DFT results

linear response in PBEsol run on NbMoCo in Fmmm finished: electron-phonon coupling λ = 0.69
r²SCAN run on PdTl2 in Fm-3m finished: width of the hyperbolic range of photon energy = 0.00 eV, chroma C* = 11, lightness L* = 90, redness a* = -1, yellowness b* = 11, least plasma energy over polarisations = 7.04 eV
r²SCAN run on SbO2(OH) in Cc finished: net moment = 0.0 μB/atom
r²SCAN run on triclinic HgClO₂Br in P1 finished: volume = 24 Å³/atom
r²SCAN run on tetragonal Pt₂TmSi₂ in I4/mmm finished: volume = 17 Å³/atom; vs lab value: volume 16.73 Å³/atom (diffraction)
r²SCAN run on cubic In₂MgCl₄ in Fd3̄m finished: energy of formation = -1.4 eV/atom
r²SCAN+rVV10 run on tetragonal BiLiS₂ in I4₁/amd finished: volume = 21 Å³/atom
r²SCAN+rVV10 run on BaCd2Sb2 in P-3m1 finished: mean electron mass = 0.12 m_e